DFT results

Q: What does SevenNet-l3i5 (machine-learned potential) give for magnesium cadmium zinc sulfide (MgCdZn$_2$S$_4$) [R3m]?
A: The lowest Γ-point phonon frequency excluding acoustic modes (imaginary reported as negative) is 41.87 1/cm.

Q: What does r2SCAN give for Cu$_2$SrGeP [I4mm]?
A: The computed energy band gap is 0.0 eV.

Task: estimate the HISS result for Cs$_4$Cu$_3$Ag intermetallic [Pmm2] ((001) in-plane biaxial strain of +1%).
Answer: cell volume per atom 44 Å³/atom

Task: estimate the MS0 result for RbHBrI [Pm] (remark: doubtful).
Answer: hole effective mass (harmonic mean over directions) 1.026 mₑ

Q: What does SevenNet-0 (machine-learned potential) give for SrNi$_3$ intermetallic [R$\bar{3}$m]?
A: The formation energy per atom is 0.0 eV atom⁻¹.

Q: What does WC give for Ag$_5$Al intermetallic [P4/mmm] (P = 1.5 GPa) (remark: without LO-TO splitting)?
A: The highest Γ-point phonon frequency is 266 1/cm.

Q: What does r2SCAN give for ZrSi3CGe3 [R3m]?
A: The lowest Γ-point phonon frequency excluding acoustic modes (imaginary reported as negative) is 56.58 1/cm.

Task: estimate the r2SCAN+SOC result for C40 tantalum digermanide (P = 20 GPa).
Answer: computed energy band gap 0.0 eV
Experimentally, TaGe2 (C40, P6222) at ambient pressure has a band gap of 0 eV (a metal, no gap).

Task: estimate the MACE-MPA-0 (machine-learned potential) result for SnSc$_4$SiO$_4$ [Cmmm].
Answer: formation energy per atom -2.5 eV atom⁻¹

Task: estimate the r2SCAN+D4 result for LiInK$_2$TeSe [I2$_1$2$_1$2$_1$].
Answer: electron band mass 0.33 mₑ

Task: estimate the r2SCAN result for BiBa$_2$SbO$_6$ [C2/m] (+3% [100] uniaxial strain, lateral dimensions fixed) (remark: without LO-TO splitting).
Answer: highest Γ-point phonon frequency 660 1/cm

Task: estimate the PBEsol result for copper cadmium indium sulfide (CuCdInS$_3$) [Cm] (remark: without LO-TO splitting).
Answer: highest Γ-point phonon frequency 325 1/cm

Q: What does HSE06 give for YScAg$_4$ intermetallic [C2/m]?
A: The cell volume per atom is 20 Å³/atom.

Task: estimate the PET-MAD-S 1.6 (machine-learned potential) result for TlHF$_2$ [R$\bar{3}$m] (+0.5% uniaxial deformation along [0001]).
Answer: cell volume per atom 19 Å³/atom

Q: What does CHGNet 0.3.0 (machine-learned potential) give for B1 zirconium carbide (-2% uniaxial deformation along [111])?
A: The lowest Γ-point phonon frequency excluding acoustic modes (imaginary reported as negative) is 190.9 1/cm.

Task: estimate the TPSS result for MgPb$_3$S$_2$Se$_2$ [R$\bar{3}$m] (remark: doubtful: the gap is so narrow that the bands may be inverted).
Answer: electron band mass 0.24 mₑ

Q: What does PBEsol give for titanium niobium molybdenum nitride (Ti$_2$NbMoN$_2$) [Imm2]?
A: The formation energy per atom is -1.1 eV atom⁻¹.

Task: estimate the PBEsol result for vanadium niobium nitride (VNb$_5$N$_6$) [P$\bar{6}$2m].
Answer: bulk modulus K 340 GPa

Q: What does r2SCANh give for AlBP2 [R3m]?
A: The computed energy band gap is 1.3 eV.

Task: estimate the PET-OMat-S (machine-learned potential) result for Al$_3$BN$_4$ [P$\bar{4}$3m] ((110) in-plane biaxial strain of +1%).
Answer: cell volume per atom 10 Å³/atom

Q: What does r2SCAN+D3(BJ) give for InGa3TeSeS2 [Cm]?
A: The electron band mass is 0.19 mₑ.

Q: What does r2SCAN+D3(BJ) give for gallium oxychloride (GaOCl) [P2$_1$/m]?
A: The computed energy band gap is 2.9 eV.

Task: estimate the r2SCAN result for Li6AsBi [P-6m2].
Answer: electron band mass 0.29 mₑ

Q: What does TASK give for Ag2ZnPbS2Te2 [Fmm2]?
A: The density of states N(E) averaged over approximately E$_F$ ± 0.2 eV is 0.274 states/eV per atom.

Task: estimate the HSE06 result for strontium lanthanum selenide (SrLa$_2$Se$_4$) [Fd$\bar{3}$m].
Answer: computed direct gap E$_g$,dir 3.206 eV

Task: estimate the r2SCAN result for cobalt platinum fluoride (CoPtF$_6$) [R$\bar{3}$] ((10$\bar{1}$0) in-plane biaxial strain of +1.6%).
Answer: largest single-site spin moment (m$_{max}$) 2.691 μB, energy difference ΔE with respect to the unstrained lattice 1.659 meV atom⁻¹ and mean in-plane stress (negative in compression) 1.358 GPa

Q: What does PBEsol give for Mg$_2$Rh$_3$In intermetallic [Cmmm] (-2.25% uniaxial deformation along [100]) (remark: without LO-TO splitting)?
A: The highest Γ-point phonon frequency is 323 1/cm.

Q: What does PET-OMAD-S (machine-learned potential) give for rock-salt CsF [Fm-3m]?
A: The G$_H$ is 11.07 GPa, the polycrystalline Young's modulus (Hill) is 29.07 GPa, the elastic stiffness constant C$_{11}$ is 47.88 GPa, the elastic stiffness constant C$_{12}$ is 14.83 GPa, the elastic stiffness constant C$_{44}$ is 8.42 GPa and the Hill-averaged Poisson ratio is 0.313.
Measurements on it find a shear modulus of 9.61 GPa (NaCl structure, polycrystal, 298 K, Voigt-Reuss-Hill average of single-crystal constants, from single-crystal elastic constants), a Young's modulus of 25.41 GPa (NaCl structure, polycrystal, 298 K, Voigt-Reuss-Hill average of single-crystal constants, from single-crystal elastic constants), a C11 of 44.06 GPa (NaCl structure, single crystal, 298 K, adiabatic, ultrasonic), a C12 of 12.45 GPa (300 K), a C44 of 7.75 GPa (300 K) and a Poisson's ratio of 0.318 (Voigt-Reuss-Hill average of Haussühl's measured elastic constants).

Task: estimate the HSE06 result for herzenbergite (tin monosulfide) (-2.25% [010] uniaxial strain, lateral dimensions fixed) (remark: without LO-TO splitting).
Answer: highest Γ-point phonon frequency 297 1/cm

Task: estimate the r2SCAN result for cesium zinc bismuth fluoride (CsZnBiF$_6$) [P312] ((10$\bar{1}$0) in-plane biaxial strain of -0.5%) (remark: without LO-TO splitting).
Answer: highest Γ-point phonon frequency 436 1/cm

Task: estimate the r2SCAN+D3(BJ) result for germanium ditelluride (GeTe$_2$) [P2$_1$/c] (P = 3 GPa) (remark: without LO-TO splitting).
Answer: highest Γ-point phonon frequency 245 1/cm

Q: What does SevenNet-0 (machine-learned potential) give for Ca4RuN4 [P-1]?
A: The formation energy per atom is -0.7 eV atom⁻¹.